First-principles data

ordered Ge0.375Si0.625 (Cm) was studied in DFT (LDA), where its computed electronic band gap equals 0.23 eV.
Within DFT (LDA), Li1 Na3 S4 Zn2 (Imm2) (under 20 GPa pressure) is found to have a V/N of 14.2 Å³ per atom.
Ge3 Pb1 Si2 (Cm) was studied in DFT-PBE, where its ρ equals 5.272 g cm⁻³, its mean distance to the closest neighbouring atom equals 2.474 Å, its unit cell dimension a equals 7.175 Å, its unit cell dimension b equals 12.44 Å, its c-axis lattice parameter equals 7.204 Å and its ∠(a, c) of the conventional cell equals 109.4 °.
Within PET-OMat-S (machine-learned potential), Cu1 S2 Sb1 (R3m) is found to have a min. optical phonon freq. at Γ (imag. as negative) of 26.70 cm⁻¹.
Within AM05, anatase-type ZrO2 (I41/amd) is found to have a V/N of 14.3 Å³ per atom. Experiment gives ZrO2 (P21/c) a volume of 11.74 Å³/atom (diffraction).
Cl2 Nb1 S2 (C2/m) (under uniaxial strain of -2.4% in the [100] direction) was studied in DFT (LDA), where its V/N equals 19.8 Å³ per atom. Experiment gives unstrained Cl2 Nb1 S2 (C2/m) a volume of 21.90 Å³/atom (diffraction).
Within DFT-r2SCAN, F6 Ta1 Zr1 (Fm-3m) is found to have a ρ of 4.484 g cm⁻³, a mean distance to the closest neighbouring atom of 2.057 Å, a unit cell dimension a of 8.301 Å and an average distance from the Ta site to its 6 nearest neighbors of 2.051 Å.
LiSbS2 (C2/c) (-1% biaxial strain in the (100) plane) was studied in DFT-PBEsol, where its unit cell dimension a equals 7.601 Å, its unit cell dimension b equals 7.520 Å, its c-axis lattice parameter equals 6.583 Å, its ρ equals 4.122 g cm⁻³, its mean distance to the closest neighbouring atom equals 2.648 Å and its shortest Li–neighbor distance in the first coordination shell equals 2.669 Å. Measurements on LiSbS2 (C2/c) find a = 8.021, b = 7.924, c = 6.699 Å (293 K, powder X-ray diffraction, on the paper's own axes).